First-principles data

Calculations on BaCaNb2O6 (space group P4/mmm, #123) (biaxial ε∥ = -0.75%, (110) plane) with GGA-PBEsol yield an atomic volume of 13.0 Å³ per atom. Calculations on Cu2Au (space group P63/mmc) (at 6 GPa) with EAM (force field) yield an atomic volume of 13.1 Å³ per atom. Calculations on ordered Ta0.5Nb0.5Ni3 (space group Pmm2, #25) (biaxial ε∥ = +0.75%, (100) plane) with GGA-PBE yield an atomic volume of 12.5 Å³ per atom. Calculations on VSiC2 (space group P3m1) (spins ferromagnetic) with r²SCAN yield an atomic volume of 11.1 Å³ per atom. With GGA-PBE, we obtain for Li3Ag3Sn2 (space group Pmm2, #25) an atomic volume of 18.4 Å³ per atom. With PET-OMat-S (machine-learned potential), we obtain for Tl3SbCl6 (space group Fm-3m, #225) (at 3 GPa) an atomic volume of 32.1 Å³ per atom. With PET-OMAD-S (machine-learned potential), we obtain for Ti2V2AlN3 (space group P6_3mc, #186) an atomic volume of 10.5 Å³ per atom. With r²SCAN, we obtain for Sn2GeSiO8 (space group Imm2) an atomic volume of 10.4 Å³ per atom. Calculations on ordered Ta0.5Nb0.5P (space group Pc, #7) (biaxial ε∥ = +3%, (001) plane) with SevenNet-l3i5 (machine-learned potential) yield an atomic volume of 16.5 Å³ per atom. With PET-OMat-S (machine-learned potential), we obtain for ScY (space group R-3m) an atomic volume of 28.3 Å³ per atom. With PBE+D3, we obtain for 3C-SiC (space group F-43m, #216) (biaxial ε∥ = +3%, (111) plane) an atomic volume of 11.0 Å³ per atom. Experiment gives unstrained SiC (F-43m) a volume of 10.35 Å³/atom (diffraction). Calculations on Nb (space group Fm-3m) with PET-OMAD-S (machine-learned potential) yield an atomic volume of 18.1 Å³ per atom. In experiments on Nb (Im-3m), the volume is 18.56 Å³/atom (diffraction).